DFT results

Crystal	Space group	System	Method	Calculated band-gap energy [eV]	lab value
PbReS2Se2	P3m1, no. 156	at a pressure of 1.5 GPa	PBEsol	0.0	-
Sn3HfF10	Pmmm, no. 47	at a pressure of 3 GPa	LDA	2.1	-
La2MgIn9	P-3m1, no. 164	(0001) in-plane biaxial strain of -3%	PBE	0.0	-
10H-SiC	P3m1	-	r2SCAN	2.4	SiC (hexagonal, P63mc): band gap 3.0 eV (300 K)
Si7Ge3Sn4	R3m, no. 160	at a pressure of 3 GPa	r2SCAN	0.0	-
RbScTi2O6	I-42m, no. 121	at a pressure of 2.5 GPa	PBEsol	2.0	-
Na3OCl	Pm-3m	+2% biaxial strain in the (001) plane	HSE06	3.6	-
Ga3AlB2N6	Amm2, no. 38	-	rev-vdW-DF2	2.0	-
PtCoO2 delafossite	-	at a pressure of 3 GPa	PBEsol	0.0	PtCoO2 (delafossite 3R, R-3m) at ambient pressure: band gap 0 eV (metallic, no gap)
In3GaSe3S	-	freestanding sheet	PBEsol	1.7	-
ordered ZrBr1.5Cl2.5	P1, no. 1	+2% (001) biaxial strain, out-of-plane dimension fixed	HSE06	4.3	-
chalcopyrite CuInTe2	-	-	PBE	0.0	band gap 1.01 eV (chalcopyrite)